First-principles data

Crystal  Space group  System  Method  Remark  Result  measured
Nb3MoS8  Pmm2  +2% uniaxial strain along [001]  vdW-DF-C09  doubtful  electronic density of states near the Fermi level (within about 0.4 eV) 0.578 states/eV per atom  -
PbSnBi₂  P3m1, trigonal  (0001) plane strained biaxially by -0.75%  PW91  -  electronic density of states near the Fermi level (within about 0.2 eV) 0.298 states/eV per atom  -
CdZn₄S₄Se  R3m, rhombohedral  -  Stillinger-Weber (force field)  -  arithmetic mean of the Voigt and Reuss shear moduli 33.80 GPa; Young's modulus (Voigt–Reuss–Hill average) 89.01 GPa; elastic stiffness coefficient c11 126.8 GPa; elastic stiffness coefficient c12 56.68 GPa; elastic stiffness coefficient c13 56.01 GPa; elastic stiffness coefficient c33 137.4 GPa  -
AuAlAsI  R3m, rhombohedral  (0001) plane strained biaxially by +0.8%  HSE06@PBE  -  theoretical band gap 1.65 eV  -
cubic BaTiO3  Pm-3m  -  MACE-MPA-0 (machine-learned potential)  -  arithmetic mean of the Voigt and Reuss shear moduli 104.8 GPa; Young's modulus (Voigt–Reuss–Hill average) 261.5 GPa; elastic stiffness coefficient c11 285.4 GPa; elastic stiffness coefficient c12 115.9 GPa; elastic stiffness coefficient c44 120.9 GPa; ν (Hill average) 0.247  Young's modulus = 120 GPa (cubic, ceramic, above Tc), C11 = 214 GPa (cubic), C12 = 140 GPa (cubic), C44 = 119 GPa (cubic); BaTiO3 (P4mm): Poisson's ratio = 0.31 (polycrystal); BaTiO3 (tetragonal, P4mm): shear modulus = 67 GPa (293 K, polycrystal average from single-crystal data)
PtPd2NiSi4  Pm  +2% biaxial strain in the (010) plane  GGA-PBEsol  -  electronic density of states near the Fermi level (within about 0.2 eV) 0.296 states/eV per atom; ΔE vs. the undeformed cell 6.643 meV/atom; half-trace of the in-plane stress tensor (compression negative) 3.163 GPa  -
Mg₂CdZnO₄  Cm, monoclinic  -  r²SCAN  -  hole effective mass (harmonic mean over directions) 0.962 mₑ  -
Ba₂AgSi₃  Fddd, orthorhombic  -  GGA-PBE  -  lattice constant a 8.644 Å; lattice parameter b 14.98 Å; unit-cell parameter c 19.84 Å; density ρ 4.825 g/cm3; mean nearest-neighbour (NN) spacing 2.775 Å; shortest center-to-vertex distance in the Ba coordination polyhedron 3.385 Å  a = 8.613, b = 14.927, c = 19.639 Å (on the paper's own axes)